Simulation summary

ordered Sc$_{0.5}$Al$_{0.5}$N (P3m1, #156) | PBEsol | elastic stiffness coefficient c$_{33}$ 172.9 GPa | elastic stiffness coefficient c$_{44}$ 74.17 GPa | VRH Poisson's ratio 0.330 | longitudinal sound speed in the polycrystalline material 8.504 km/s | shear sound speed (polycrystalline) 4.287 km/s | Debye temperature (elastic) 621.4 K
CdZn$_2$S$_2$Se (I$\bar{4}$m2, #119) | PET-OMat-S (machine-learned potential) | Voigt–Reuss–Hill shear modulus 25.80 GPa | Hill Young's modulus E$_H$ 67.44 GPa | elastic stiffness coefficient c$_{11}$ 99.18 GPa | elastic stiffness coefficient c$_{12}$ 26.63 GPa | elastic stiffness coefficient c$_{13}$ 48.00 GPa | elastic stiffness coefficient c$_{33}$ 81.45 GPa
ordered Ge$_{0.75}$Si$_{0.25}$ (P$\bar{4}$m2, #115) | PBE | average volume per atom 23.0 Å3/atom
ordered MgSe$_{0.75}$S$_{0.25}$ (Pm$\bar{3}$m, #221) | PBEsol | volumetric mass density 3.895 g/cm^3 | ⟨d$_{NN}$⟩ 2.692 Å | unit-cell parameter a 5.384 Å | mean bond length at the S site for 6-fold coordination 2.692 Å | mean bond length at the Se site for 6-fold coordination 2.692 Å
NaPCO (R3m, #160) | PBEsol (remark: without LO-TO splitting) | highest optical phonon frequency at Γ 1798 1/cm
ordered ZnSe$_{0.5}$Te$_{0.5}$ (P$\bar{4}$m2, #115) | PBE0 | calculated minimum direct band gap 2.392 eV [measured: ZnSe0.5Te0.5 (alloy, F-43m): band gap = 2.3 eV]
ScGaAl2N4 (P-42m), +3.6% biaxial strain in the (001) plane | PBE | calculated band-gap energy 2.63 eV
TiO2(B) (C2/m) | GFN1-xTB (tight binding) | energy difference ΔE relative to the anatase polymorph -76.73 meV per atom
TlSe-type TlInSe$_2$ | PBEsol | hole effective mass (harmonic mean over directions) 0.399 m_0 | Voigt–Reuss–Hill shear modulus 14.86 GPa | Hill Young's modulus E$_H$ 38.29 GPa | elastic stiffness coefficient c$_{11}$ 46.32 GPa | elastic stiffness coefficient c$_{12}$ 17.91 GPa [measured: C11 = 42.11 GPa (single crystal, ultrasonic pulse-echo overlap), C12 = 12.59 GPa (single crystal, ultrasonic pulse-echo overlap)]
ordered ZnTe$_{0.25}$Se$_{0.75}$ (P$\bar{4}$3m, #215) | HSE06@PBE | calculated band-gap energy 2.02 eV
L12 Ni$_3$Si, uniaxial strain ∥ [111]: +1.6% | PET-MAD-S 1.6 (machine-learned potential) | lowest ω$_{opt}$(Γ) (< 0 if imaginary) 198.4 1/cm
ordered ZnS$_{0.5}$Te$_{0.5}$ (P$\bar{4}$m2, #115) | PBE | average volume per atom 24.5 Å3/atom
ceria (CeO$_2$), +1.5% equibiaxial strain in (001), other strain components zero | HSEsol | calculated band-gap energy 3.34 eV [measured: unstrained CeO2 (Fm-3m): band gap = 3.2 eV (bulk)]
ZrScN$_2$ (P4/mmm, #123) | PET-OMAD-S (machine-learned potential) | shear sound speed (polycrystalline) 5.306 km/s | Debye temperature (elastic) 774.6 K
GaP | PBEsol | calculated band-gap energy 1.45 eV [measured: band gap = 2.26 eV (cubic, 300 K)]
PdAuSiSb (P3m1, #156) | WC | average volume per atom 19.6 Å3/atom
PtS (P4$_2$/mmc, #131), under an applied pressure of 5 GPa | PET-OMAD-S (machine-learned potential) (remark: without LO-TO splitting) | highest optical phonon frequency at Γ 485 1/cm
AlB2-type YB$_2$, (0001) biaxial strain, ε = -1.2% | r2SCAN | electronic DOS in a window of about ±0.2 eV centered on the Fermi energy 0.291 states/eV per atom | average v$_F$ 6.579 10⁵ m/s | unscreened plasma energy averaged over polarisation directions 5.328 eV | ab-plane unscreened plasma frequency 5.558 eV | Drude plasma frequency for light polarized along c 4.836 eV | directionally averaged resistivity–mean free path product 11.71 10⁻¹⁶ Ω m²
NbTaCo6 (P-6m2) | PBEsol | electronic DOS in a window of about ±0.2 eV centered on the Fermi energy 0.919 states/eV per atom
BaCd3O4 (Pm-3m) | PBEsol | Debye temperature (elastic) 310.4 K
TlInS2-III (P63/mmc) | LDA | average volume per atom 22.9 Å3/atom [measured: volume = 23.63 Å³/atom (diffraction)]
hexagonal VSi$_2$ | PBEsol (remark: without LO-TO splitting) | highest optical phonon frequency at Γ 427 1/cm
BSb (F$\bar{4}$3m, #216) | SCAN | calculated minimum direct band gap 2.745 eV
B1 MgS | PBEsol | volumetric mass density 2.694 g/cm^3 | ⟨d$_{NN}$⟩ 2.590 Å | unit-cell parameter a 5.180 Å | average nearest-neighbor distance at the 6-coordinate Mg site 2.590 Å [measured: density = 2.7 g/cm³, a = 5.19 Å (NaCl, 298 K)]